Ba2PCl (R-3m) by PBEsol => cell volume per atom 34 Å³ per atom; vs experiment: volume 35.15 Å³/atom (diffraction)
A15 Nb3Sb, -1.2% [001] uniaxial strain by r2SCAN => cell volume per atom 18 Å³ per atom; vs experiment: unstrained Nb3Sb (Pm-3n): volume 18.24 Å³/atom (diffraction)
AlInO3 (R3m) by PW91 => cell volume per atom 11 Å³ per atom
YGa2ScN4 (Cmmm) by MACE-MPA-0 (machine-learned potential) => cell volume per atom 12 Å³ per atom
Al4Sr (I4/mmm) by WC => cell volume per atom 22 Å³ per atom
ScAlN2 (R3m), +0.5% uniaxial strain along [1-100] by PBEsol => cell volume per atom 12 Å³ per atom
AlBP2 (R3m) by PET-OMAD-S (machine-learned potential) => cell volume per atom 16 Å³ per atom
rocksalt YS (Fm-3m) by r2SCAN => cell volume per atom 21 Å³ per atom; vs experiment: volume 20.65 Å³/atom (diffraction)
CuRuWTi (P4mm) by r2SCAN => cell volume per atom 14 Å³ per atom
wurtzite AlN (P63mc), under an applied pressure of 6 GPa by optB88-vdW => cell volume per atom 10 Å³ per atom; vs experiment: AlN (P63mc) at ambient pressure: volume 10.43 Å³/atom (diffraction)
bcc Na by PBE => cell volume per atom 37 Å³ per atom; vs experiment: volume 39.49 Å³/atom (293 K, diffraction)
2H-SiC, +1.5% equibiaxial strain in (10-10) by PBE => cell volume per atom 11 Å³ per atom; vs experiment: unstrained SiC (P63mc): volume 10.34 Å³/atom (diffraction)